- Zr₂HfN (space group P6₃/mmc, no. 194): DFT (PBEsol) V/N 17 Å3/atom
- Ba3Sr3S2Se4 (space group C2): PET-OMAD-S (machine-learned potential) V/N 31 Å3/atom
- ScYAl₂N₄ (space group P2/m, no. 10): DFT (r2SCAN) V/N 11 Å3/atom
- SrMgZn₂Si₂ (space group P3̄m1, no. 164): DFT (r2SCAN) V/N 20 Å3/atom
- Al2In2NP2As (space group Pm): DFT (r2SCAN) V/N 21 Å3/atom
- SbSI (space group P3m1, no. 156): PET-OMat-S+D3(BJ) (machine-learned potential) V/N 30 Å3/atom; vs expt.: SbSI (Pnma): volume = 29.49 Å³/atom (diffraction)
- TiS₂ (space group C2/m, no. 12): DFT (r2SCAN) V/N 19 Å3/atom; vs expt.: TiS2 (P-3m1): volume = 19.14 Å³/atom (diffraction)
- Cu2InAlTe2Se2 (space group P1): r²SCAN+D4 V/N 26 Å3/atom
- Ba₂AlNbO₆ (space group P4/mmm, no. 123): DFT (PBEsol) V/N 13 Å3/atom
- omega-phase Ti: SCAN+rVV10 V/N 17 Å3/atom; vs expt.: Ti (P63/mmc): volume = 17.66 Å³/atom (diffraction)
- GaAlNAs (space group Pmn21): vdW-DF3-opt2 V/N 16 Å3/atom
- PtNi₂Ge₃ (space group P4/mmm, no. 123): DFT (LDA) V/N 13 Å3/atom
- RhAl₆Ge₂ (space group P6̄2m, no. 189): DFT (LDA) V/N 16 Å3/atom
- Ga₃AlPAs₃ (space group Amm2, no. 38): HISS V/N 22 Å3/atom
- TiMg (space group P4/nmm, no. 129): r²SCAN+D3(BJ)-ATM V/N 19 Å3/atom
- Pd₅SnGe (space group P4/mmm, no. 123): DFT (PBEsol) V/N 16 Å3/atom
- NaLi₂BiI₆ (space group R3, no. 146), biaxial ε_∥ = +3%, (0001) plane: AM05 V/N 37 Å3/atom
- TaWB₂ (space group C2, no. 5): DFT (r2SCAN) V/N 11 Å3/atom
- MgSiN₂ (space group I4̄2d, no. 122), external pressure of 15 GPa: DFT (PBEsol) V/N 10 Å3/atom
- WAs₂ (space group C2/m, no. 12), biaxial ε_∥ = +0.5%, (001) plane: CHGNet 0.3.0 (machine-learned potential) V/N 18 Å3/atom
- NaCdPO₄ (space group I4̄, no. 82): DFT (PBEsol) V/N 15 Å3/atom; vs expt.: NaCdPO4 (Pna21): volume = 12.71 Å³/atom (diffraction)
- BaCaN₄ (space group C2, no. 5), biaxial ε_∥ = -3%, (001) plane: MS-PBEl V/N 16 Å3/atom
- AcAgOSe (space group P4/nmm, no. 129), biaxial ε_∥ = +1.5%, (110) plane: DFT (r2SCAN) V/N 22 Å3/atom
- CuPt-ordered InGaP₂, biaxial ε_∥ = +3%, (101̄0) plane: GFN1-xTB (tight binding) V/N 25 Å3/atom